AgAuSe$_{4}$ [P2/c, no. 13] by HSE06 hybrid DFT → calculated band gap 0.55 eV
Ge$_{12}$Si$_{3}$Sn [P3m1, no. 156] by GFN1-xTB (tight binding) → atomic volume 24.3 Å³/atom
Al$_{2}$In$_{3}$P$_{5}$ [I-4m2, no. 119], (001) plane strained biaxially by +1% by HISS → calculated min. direct gap 2.364 eV [observed: Al2In3P5 (alloy, P63mc): band gap = 2.23 eV (nanostructure, 300 K, photoluminescence)]
Al4N3P [Pm], +1.5% biaxial strain in the (001) plane by HSE06 hybrid DFT → atomic volume 12.7 Å³/atom